Computed values

CsLaSe2 (R-3m) by PET-OMAD-S (machine-learned potential) → elastic constant C44 18.85 GPa, Poisson's ratio (Hill average) 0.307, longitudinal speed of sound in a polycrystal 3.174 km/s, transverse speed of sound in a polycrystal 1.674 km/s, elastic Debye temperature 170.3 K
Mg2Hg2Se3Te (#115), +1.6% biaxial strain in the (100) plane, other dimensions held by PET-MAD-S 1.6 (machine-learned potential) (remark: without LO-TO splitting) → highest zone-center phonon frequency 290 cm-1
Ga4Ag2YCa (#38) by DFT-r2SCAN → volume 19.6 Å³/atom
GeSb4STe6 (#164) by HSE03 → calculated band gap 0.40 eV
Mg3BN3 (P4/mmm), -1.5% biaxial strain in the (001) plane by DFT-HSE06 → calculated band gap 1.52 eV
CuZnZr (#187) by DFT-PBEsol → volume 15.4 Å³/atom
Ga5PAsSb3 (#160), on the lattice of In5PAsSb3 by DFT-PBEsol (remark: without LO-TO splitting) → highest zone-center phonon frequency 268 cm-1
Th3S3H3IBr2 (#8) by rVV10 → shear modulus (Hill average) 19.73 GPa, Young's modulus (Hill average) 49.91 GPa, Poisson's ratio (Hill average) 0.265
GaPdZrLi (#119) by r²SCAN+D3(BJ)-ATM (remark: doubtful) → mean electronic relative permittivity 19.22, long-wavelength refractive index (mean over directions) 4.384
ScGaAlN3 (P3m1), +1% uniaxial strain along [1-100] by DFT-r2SCAN (remark: without LO-TO splitting) → highest zone-center phonon frequency 721 cm-1
Zn2MgSSe2 (#119), +3% biaxial strain in the (100) plane by DFT-PBEsol → lowest optical phonon at the zone centre (negative if imaginary) 63.55 cm⁻¹, mean lattice thermal conductivity at 300 K 10.74 W/(m K), lattice thermal conductivity across the c axis at 300 K 12.21 W/(m K), mean lattice thermal conductivity at 300 K with a single isotope of each element 11.14 W/(m K)
InN (#216), +1.2% uniaxial strain along [111] by r²SCAN+D4 → volume 15.6 Å³/atom; vs measured: unstrained InN (P63mc): volume 15.39 Å³/atom (diffraction)
RhRu2LaB2 (#65) by M06-SX → calculated band gap 0.00 eV
AgBa2O2I (#166) by DFT-r2SCAN (remark: without LO-TO splitting) → highest zone-center phonon frequency 535 cm-1
Au3NiMg2 (#166) by DFT-r2SCAN (remark: without LO-TO splitting) → highest zone-center phonon frequency 279 cm-1
RhAgK2H6 (#164) by HISS → calculated smallest direct gap 3.609 eV, shear modulus (Hill average) 11.12 GPa, Young's modulus (Hill average) 28.53 GPa, elastic constant C11 35.97 GPa, elastic constant C12 10.75 GPa, elastic constant C13 -0.06 GPa
NbY6S12 (#148) by MACE-MPA-0 (machine-learned potential) → formation energy -1.73 eV/atom
TiRhSi (P63/mmc) by PET-OMAD-S (machine-learned potential) → lowest optical phonon at the zone centre (negative if imaginary) 77.24 cm⁻¹
Zn2AuBaSi (#107) by DFT-r2SCAN → volume 21.4 Å³/atom
MgCs2I2Cl2 (#139), -2.25% uniaxial strain along [100], other dimensions held by r²SCAN+D3(BJ)-ATM → lowest optical phonon at the zone centre (negative if imaginary) 37.48 cm⁻¹, mean electronic relative permittivity 3.078, long-wavelength refractive index (mean over directions) 1.754
MnScAsO (#129), +1% biaxial strain in the (001) plane by DFT-HSE06 → calculated band gap 0.00 eV
cinnabar-phase CdTe by DFT-PBEsol → volume 30.3 Å³/atom; vs measured: CdTe (F-43m): volume 34.01 Å³/atom (diffraction)
MnCs2I5Br (#107) by DFT-r2SCAN → density of states within about 0.2 eV of the Fermi level 0.270 states/eV per atom, spin polarisation near the Fermi level 37.86 %, largest spin moment on one atom 3.636 μB
IrRuNb (#194) by vdW-DF-cx → formation energy -0.35 eV/atom